1. pyrochlore scandium disilicate (space group Fd-3m): LDA volume per atom 8.9 A^3/atom [experiment: Sc2Si2O7 (C2/m): volume 11.47 Å³/atom (diffraction)]
2. Ga3AlAs3Sb (space group R3m), under biaxial strain of -2.4% in the (0001) plane: PET-OMat-S+D3(BJ) (machine-learned potential) volume per atom 23.5 A^3/atom
3. NbTi2SiC4 (space group P3m1): N12 volume per atom 12.2 A^3/atom
4. LaZrNO2 (space group Pmma): LAK volume per atom 14.8 A^3/atom
5. PtCuNi (space group P3m1): SevenNet-0 (machine-learned potential) volume per atom 13.0 A^3/atom
6. Y4Ta3NbO16 (space group C2): r²SCAN volume per atom 12.3 A^3/atom
7. xenon (space group P6_3/mmc), pressure: 4 GPa: PET-MAD-S 1.6+D3(BJ) (machine-learned potential) volume per atom 42.2 A^3/atom
8. copper(I) phosphide (space group Pm-3m): r²SCAN volume per atom 20.4 A^3/atom [experiment: Cu3P (P63cm): volume 12.48 Å³/atom (diffraction)]
9. LiBa2CuP2 (space group P-6m2): GGA-PBEsol volume per atom 23.6 A^3/atom
10. barium iron tantalate (space group P4/mmm), under biaxial strain of +0.8% in the (001) plane: GAM (remark: not the ground state) volume per atom 14.2 A^3/atom
11. C7H5P (space group Pc), pressure: 0.5 GPa: r2SCAN+D3(BJ) volume per atom 11.3 A^3/atom
12. Rh8Fe (space group I4/mmm): GGA-PBEsol volume per atom 13.3 A^3/atom
13. BaSrCl4 (space group P4/mmm): GGA-PBEsol volume per atom 29.6 A^3/atom
14. Ag2CdSnTe4 (space group I-42m): GGA-PBEsol volume per atom 32.8 A^3/atom
15. In5GaN2As4 (space group Cm), under biaxial strain of -1% in the (010) plane: GGA-PBEsol volume per atom 22.3 A^3/atom
16. In3AlN3As (space group Pm), under biaxial strain of -1.2% in the (100) plane: r²SCAN volume per atom 16.6 A^3/atom
17. K2MoOCl5 (space group I4mm), -1% uniaxial strain along [100]: GGA-PBEsol volume per atom 24.9 A^3/atom [experiment: unstrained K2MoOCl5 (Pnma): volume 25.21 Å³/atom (diffraction)]
18. Zr6CSn (space group R-3): r2SCAN+SOC volume per atom 21.0 A^3/atom
19. SnSSe (space group Pmn2_1): MACE-MPA-0+D3(BJ) (machine-learned potential) volume per atom 23.8 A^3/atom
20. tetradymite-type Bi2Se2Te, +3.6% uniaxial deformation along [0001]: HSE06+D3 volume per atom 31.8 A^3/atom [experiment: unstrained Bi2Se2Te (R-3m): volume 29.43 Å³/atom (diffraction)]
21. KCN5O2 (space group Cc), -1% biaxial strain in the (001) plane: r²SCAN volume per atom 13.7 A^3/atom
22. FeCoNi2 (space group Pmm2): EAM (force field) volume per atom 11.2 A^3/atom
23. AuSn4InSb4 (space group P2), pressure: 6 GPa: PET-OMAD-S (machine-learned potential) volume per atom 24.3 A^3/atom
24. Ag2MgSiO4 (space group I-4), pressure: 2 GPa: WC volume per atom 12.7 A^3/atom
25. MgLa2Te4 (space group R-3m): rev-vdW-DF2 volume per atom 35.3 A^3/atom
26. CaSnS2 (space group P4/mmm): HSE volume per atom 23.9 A^3/atom
27. Ta3WO6 (space group R3): PET-OMAD-S (machine-learned potential) volume per atom 11.1 A^3/atom
28. fergusonite yttrium niobate (space group C2/c): GGA-PBEsol volume per atom 12.1 A^3/atom [experiment: volume 12.22 Å³/atom (diffraction)]
29. IrC4N2H4Br2 (space group Cmmm): LDA volume per atom 11.8 A^3/atom
30. Cs2Rh2NiS4 (space group Cm): PET-OMat-S (machine-learned potential) volume per atom 26.1 A^3/atom
31. Ca5Ir3S12 (space group P-62m), +1.6% uniaxial strain along [1-100]: GGA-PBEsol volume per atom 19.6 A^3/atom
32. Zr2N2Te (space group P-3m1): r²SCAN volume per atom 16.8 A^3/atom